Calculations on V2WSiGe5 (space group P1) (-3.6% uniaxial strain along [010]) with DFT-HSE06 yield a calculated band gap of 0.0 eV.

Calculations on KCdCO₃H (space group P6̄m2) with DFT-r2SCAN yield a lattice constant a of 5.293 Å, a lattice constant c of 3.857 Å, a mass density of 3.771 g/cm^3 and a mean nearest-neighbor separation of 1.661 Å.

Calculations on TiAl₄ (space group I4/m) with DFT-r2SCAN yield a DOS within ~0.2 eV of E_F of 0.609 states/eV per atom, a shear modulus (VRH average) of 47.51 GPa, an aggregate Young's modulus Y (VRH) of 123.8 GPa, a C11 of 139.0 GPa, a C12 of 101.2 GPa and a C13 of 72.88 GPa.

With DFT-PBEsol, we obtain for AgCuAlInSe₄ (space group I4̄) an incompressibility of 63 GPa.

With MGGAC, we obtain for spinel magnesium chromite (remark: not the ground state) a highest spin moment of any atom of 2.888 μ_B. When MgCr2O4 (Fd-3m) is measured, the ordered moment is 2.2 μB (spinel, for Cr).

Calculations on indium orthoniobate (space group P2/c) ([010] axis strained by +1.5%, remaining dimensions unchanged) with DFT-r2SCAN (remark: doubtful) yield a harmonic mean of the directional hole effective masses of 2.030 m0.

Calculations on Mn3Sn (space group Pm-3n) with PET-OMat-S (machine-learned potential) (remark: not the ground state) yield a shear modulus (VRH average) of 22.52 GPa, an aggregate Young's modulus Y (VRH) of 60.49 GPa, a C11 of 168.2 GPa, a C12 of 12.19 GPa, a C44 of 6.35 GPa and a Poisson's ratio ν_H in the Hill approximation of 0.343.

With DFT-r2SCAN, we obtain for Ni2Au3CuSn6 (space group P-31m) (+0.5% biaxial strain in the (0001) plane) an elastic strain energy of 0.396 meV per atom and an average in-plane stress (σ_xx + σ_yy)/2 (tensile > 0) of 0.809 GPa.

Calculations on CsAlS₂ (space group C2/c) with DFT-HSE06 yield an incompressibility of 16 GPa.

Calculations on zinc telluride (space group P6₃/mmc) (4 GPa) with DFT-PBEsol yield a reflectance (589 nm) of 34.45 %, a refractive index at 589 nm of 3.787, an extinction coefficient k at 589 nm of 0.441, a refractive index at 193 nm of 1.477 and an extinction coefficient k at 193 nm of 2.223. As measured, ZnTe (F-43m) at ambient pressure has a refractive index of 2.7 (n_infinity, electronic long-wavelength limit).

Calculations on Ca₆CrSO₇ (space group F4̄3m) with DFT-PBEsol (remark: without LO-TO splitting) yield a highest phonon wavenumber at q = 0 (without LO–TO splitting) of 510 1/cm.

Calculations on CaCoNiGe₂ (space group I4̄m2) ((001)-plane biaxial strain: -2%) with DFT (LDA) yield an atomic volume of 15 Å^3/atom.